Compound & Space group & Case & experiment & Theory & Volume [Å³ per atom] \\
\hline
FeB2 & #62 & at 10 GPa & FeB2 (P6/mmm) at ambient pressure: volume 8.12 Å³/atom (diffraction) & PET-OMAD-S (machine-learned potential) & 7 \\
ordered Hf0.8Zr0.2 & #87 & - & - & r²SCAN+D3(BJ)+SOC & 22 \\